First-principles data

InGaAlP3 [P3m1], +1.5% shear strain between [0001] and [11-20]
functional: HSE06@PBE
calculated smallest valence-to-conduction band gap at the same k-point: 1.743 eV

Sn2Ge3S2Te3 [Cm, No. 8], -1.6% uniaxial strain parallel to [010]
functional: PBE0@PBE
calculated smallest valence-to-conduction band gap at the same k-point: 1.392 eV

tungsten molybdenum oxide (W3MoO12) [P4mm, No. 99], (001)-plane biaxial strain: +0.8%
functional: GGA-PBE
calculated smallest valence-to-conduction band gap at the same k-point: 0.181 eV

ZnSiN2 [Pna21], on the lattice of ZnGeN2
functional: vdW-DF-cx
calculated smallest valence-to-conduction band gap at the same k-point: 2.825 eV

antifluorite potassium selenide, (001)-plane biaxial strain: +1.5%
functional: GW (G0W0 from PBE)
calculated smallest valence-to-conduction band gap at the same k-point: 3.873 eV

rock-salt KBr [Fm-3m]
functional: GW (G0W0 from PBEsol)
calculated smallest valence-to-conduction band gap at the same k-point: 7.044 eV
expt.: band gap 7.6 eV

gold lead sulfide (Au2PbS3) [Cc, No. 9]
functional: GGA-PBE
calculated smallest valence-to-conduction band gap at the same k-point: 0.324 eV

MgZn4S3Se2 [R3m, No. 160]
functional: HSE
calculated smallest valence-to-conduction band gap at the same k-point: 2.889 eV

B4N3P [P-43m, No. 215]
functional: optB88-vdW
calculated smallest valence-to-conduction band gap at the same k-point: 1.999 eV

scandium copper aluminum oxide (ScCu2AlO4) [P-3m1, No. 164], at the lattice parameters of ScCu2GaO4
functional: r²SCAN
calculated smallest valence-to-conduction band gap at the same k-point: 2.603 eV

strontium zirconium titanium oxide (Sr2ZrTiO6) [P4mm, No. 99]
functional: GW (G0W0 from PBE)
calculated smallest valence-to-conduction band gap at the same k-point: 4.026 eV

CsGeI2Br [Pmmm], +1% uniaxial strain along [100]
functional: GLLB-SC
calculated smallest valence-to-conduction band gap at the same k-point: 2.949 eV

CsRbSr2I6 [P4/mmm]
functional: HSE
calculated smallest valence-to-conduction band gap at the same k-point: 4.764 eV

barium strontium tin oxide (BaSr2Sn3O9) [P4/mmm, No. 123], (001)-plane biaxial strain: +3%
functional: HSE06@PBE
calculated smallest valence-to-conduction band gap at the same k-point: 3.035 eV

GeSi3O8 [C2, No. 5], -0.8% uniaxial strain parallel to [010]
functional: HSE06@PBE
calculated smallest valence-to-conduction band gap at the same k-point: 6.840 eV

LaYAl2O6 [P4/mmm]
functional: LDA
calculated smallest valence-to-conduction band gap at the same k-point: 3.441 eV

B-tantalum pentoxide, 6 GPa
functional: HSE06@PBE
calculated smallest valence-to-conduction band gap at the same k-point: 5.322 eV
expt.: Ta2O5 (Amm2) at ambient pressure: band gap 4.0 eV (powder, diffuse reflectance)

Al4TeSe2S, 2D form
functional: PBE0@PBE
calculated smallest valence-to-conduction band gap at the same k-point: 2.857 eV

YAlO3 [R3m]
functional: HSE
calculated smallest valence-to-conduction band gap at the same k-point: 5.712 eV

Hf3N4 (hafnium(IV) nitride) [I-43d, No. 220]
functional: HSE06@PBE
calculated smallest valence-to-conduction band gap at the same k-point: 3.070 eV
expt.: Hf3N4 (cubic (c-Hf3N4), I-43d): band gap 1.8 eV

indium gallium arsenide (In2GaAs3) [P3m1, No. 156]
functional: HSE
calculated smallest valence-to-conduction band gap at the same k-point: 0.381 eV

MgSnN2 [R-3m]
functional: GW (G0W0 from PBE)
calculated smallest valence-to-conduction band gap at the same k-point: 3.072 eV
expt.: MgSnN2 (alloy, Fm-3m): band gap 2.3 eV

antifluorite rubidium sulfide, 6 GPa
functional: HSE06@PBE
calculated smallest valence-to-conduction band gap at the same k-point: 4.114 eV

scandium gallium aluminum oxide (Sc2GaAlO6) [R3, No. 146]
functional: HSEsol
calculated smallest valence-to-conduction band gap at the same k-point: 6.148 eV

beta-HGaO2, (001)-plane biaxial strain: -1%
functional: r²SCAN
calculated smallest valence-to-conduction band gap at the same k-point: 4.300 eV
expt.: HGaO2 (α, orthorhombic, Pnma): optical gap 5.27 eV (direct allowed, sol-gel film on quartz annealed at 300 C, UV-VIS absorption)

LaTaO4 (lanthanum tantalate) [P-4m2, No. 115], at the lattice parameters of YTaO4
functional: GGA-PBEsol
calculated smallest valence-to-conduction band gap at the same k-point: 1.699 eV

monoclinic nickel diphosphide
functional: LDA
calculated smallest valence-to-conduction band gap at the same k-point: 0.417 eV
expt.: band gap 0.5 eV (monoclinic, polycrystal, thermal gap, extrapolated to 0 K, resistivity versus temperature)

hexagonal boron nitride, +3% uniaxial strain parallel to [1-100]
functional: HSE06@PBE
calculated smallest valence-to-conduction band gap at the same k-point: 4.714 eV
expt.: BN (hexagonal (layered), P63/mmc): smallest direct gap 6.42 eV (film, 300 K, photocurrent excitation spectroscopy)

tetragonal strontium magnesium tungstate, -1% uniaxial strain parallel to [001]
functional: LDA
calculated smallest valence-to-conduction band gap at the same k-point: 3.023 eV
expt.: unstrained Sr2MgWO6 (I4/m): optical gap 3.6 eV (onset of absorption, approximate)

magnesium cadmium telluride (MgCdTe2) [I-42d, No. 122], +3% uniaxial strain parallel to [001]
functional: PBE0
calculated smallest valence-to-conduction band gap at the same k-point: 2.963 eV

HfPtS2Se2 [P3m1, No. 156], +2% uniaxial strain parallel to [1-100]
functional: GLLB-SC
calculated smallest valence-to-conduction band gap at the same k-point: 1.766 eV

NaAuClI [Pmm2]
functional: HSE06@PBE
calculated smallest valence-to-conduction band gap at the same k-point: 2.231 eV